formula; symmetry; system; measured; functional; result
Mg2GeO4; Fd-3m; -; volume = 10.01 Å³/atom (diffraction); r²SCAN, at 300 K with vibrations; volume at 300 K with vibrations by r2SCAN 10.14 Å³ per atom
NaCd2; P6/mmm; -; NaCd2 (γ): formation enthalpy = -35 kJ/mol, or -0.121 eV/atom; DFT-PBEsol; formation energy -0.09 eV per atom
Ti3Zn2O; P4132; -; -; DFT (r2SCAN); "density 6.11 g/cm³; energy above competing phases -7 meV/atom; cohesive energy 4.45 eV/atom; states at Fermi level 0.64 per eV per atom"
VBO4; I-4; -; -; DD-r²SCANH; calculated band gap 5.93 eV
orthorhombic Y2TeS2; Immm, #71; -; -; hybrid DFT (HSE06); "calculated least direct gap 2.94 eV; density 4.07 g/cm³; energy above competing phases 3 meV/atom"
NaCl-type dysprosium monoselenide; -; -; -; DFT (r2SCAN); "shear modulus 37 GPa; Young's modulus 97 GPa"
tetragonal Nd4ZnS3; I4/mmm, #139; -; -; DFT (r2SCAN); phonon-limited resistivity at 300 K along the best direction in r2SCAN, with any correction for spin-orbit coupling 32.72 μΩ cm
Mg3ZnS4; P-43m; -; -; hybrid DFT (HSE06); calculated least direct gap 4.10 eV
monoclinic Zr3Ni4As4; Pm, #6; -; -; DFT-PBEsol; formation energy -0.85 eV per atom
cubic Zn2Si3O8; P4332, #212; -; -; G0W0 from r²SCAN, with spin-orbit coupling where it matters, averaged at 300 K, over all directions; mean hole mass by G0W0 3.04 mₑ
tetragonal ZnAl2GeN4; I-42m, #121; -; -; r²SCAN, of the electrons alone, at long wavelengths; "birefringence 0.003; refractive index 2.207"
rhombohedral bismuth(III) sulfide; R-3m, #166; -; Bi2S3 (bismuthinite, Pnma): formation enthalpy = -143.1 kJ/mol; r²SCAN+D4; formation energy -0.42 eV per atom
trigonal InSb2Se3; P-3m1, #164; -; -; hybrid DFT (HSE06); calculated band gap 0.25 eV
Ba3AlP3; Cmce; temperature: 300; -; Boltzmann equation in PET-MAD, on a structure that the potential relaxed and DFT didn't; "mean lattice thermal conductivity at 300 K by the Boltzmann equation in a learned potential 1.60 W/(m K); lattice thermal conductivity in its best direction at 300 K by the Boltzmann equation in a learned potential 1.67 W/(m K); lattice thermal conductivity in its worst direction at 300 K by the Boltzmann equation in a learned potential 1.52 W/(m K); ratio of the best direction's lattice thermal conductivity to the worst's at 300 K by the Boltzmann equation in a learned potential 1.10; mean lattice thermal conductivity with one isotope of each element at 300 K by the Boltzmann equation in a learned potential 1.60 W/(m K); mean width of the phonons, as a share of their frequency, at 300 K by the Boltzmann equation in a learned potential 2.58 %"
orthorhombic TiMo; Cmmm, #65; -; -; revTPSS; volume 15.6 Å³ per atom
cubic Cu3TiSe4; P-43m, #215; -; -; DFT (r2SCAN); net magnetic moment 0.00 μB per atom
orthorhombic Nb3WSe2S6; Imm2, #44; -; -; DFT (r2SCAN); "least plasma energy over polarisations 0.58 eV; ratio of the second-greatest to the greatest of the three principal plasma energies 0.86; share of sunlight that a flat surface absorbs 67 %; transmittance of daylight through a film 10 nm thick 55 %; plasmonic quality −ε1/ε2 at 633 nm 0.00; reflectance at 633 nm 29 %"
hexagonal MgTlIn; P-62m, #189; -; -; DFT (r2SCAN); "density 7.30 g/cm³; energy above competing phases 98 meV/atom; cohesive energy 2.06 eV/atom; states at Fermi level 0.40 per eV per atom"
triclinic Sr6LaMn(BO3)6; P-1, #2; -; -; r²SCAN+U; "density 4.37 g/cm³; energy above competing phases 5 meV/atom"
rhombohedral RbTbTe2; R-3m, #166; -; -; DFT (r2SCAN); "shear modulus 18 GPa; Young's modulus 46 GPa"
monoclinic Rb2TeF7; C2/c, #15; -; -; DFT (r2SCAN); bulk modulus 12 GPa
orthorhombic YGeH; Cmcm, #63; -; -; DFT (r2SCAN); "density 5.77 g/cm³; energy above competing phases -37 meV/atom; cohesive energy 4.26 eV/atom; states at Fermi level 0.17 per eV per atom"
orthorhombic lithium indium sulfide; Pna21, #33; -; density = 3.54 g/cm³ (orthorhombic); r²SCAN+rVV10; "density 3.43 g/cm³; energy above competing phases -48 meV/atom; cohesive energy 3.72 eV/atom"
Nd5CoTe2; I4/mcm; -; -; DFT (r2SCAN); "density 7.28 g/cm³; energy above competing phases 89 meV/atom; states at Fermi level 0.79 per eV per atom"
monoclinic Ta2Ni9Cu(100) surface; C2/m, #12; NM calculation; -; DFT (r2SCAN); surface energy 2.22 J/m²
cubic PdSi64; P-43m, #215; -; -; hybrid DFT (HSE06); calculated band gap 1.12 eV
orthorhombic strontium cerate; Pnma, #62; -; -; a photodiode's simulation (drift-diffusion, with HSE06's gap and AMSET on r²SCAN's bands); "photodiode bandwidth 0.73 GHz; bandwidth-efficiency product 0.73 GHz; saturation current density 200.5 A/cm²; quantum efficiency at 193 nm 100 %"
orthorhombic zirconium(IV) sulfate; Pnma, #62; -; density = 3.71 g/cm³ (α, single crystal, direct density measurement); r²SCAN+rVV10; "density 3.69 g/cm³; energy above competing phases -129 meV/atom; cohesive energy 5.27 eV/atom"
cubic Gd3MgO; Pm-3m, #221; -; -; DFT (r2SCAN); formation energy -1.25 eV per atom
monoclinic Cu4AuAl(110) surface; C2/m, #12; -; -; DFT (r2SCAN); surface energy 1.52 J/m²
LuInO3; P63cm; -; -; DFT (r2SCAN); "electrons' distance to the next band at their edge 1.25 eV; holes' least distance to the next band, among the states near their edge 0.00 eV; hole mass in the lightest direction 1.55 mₑ; hole mass in the heaviest direction 4.54 mₑ; distance from the holes' edge to the other spin's 0.00 eV; holes' distance to the next band at their edge 0.07 eV"
orthorhombic MgSiAsP(110) surface; I212121, #24; -; -; DFT (r2SCAN); surface energy 0.81 J/m²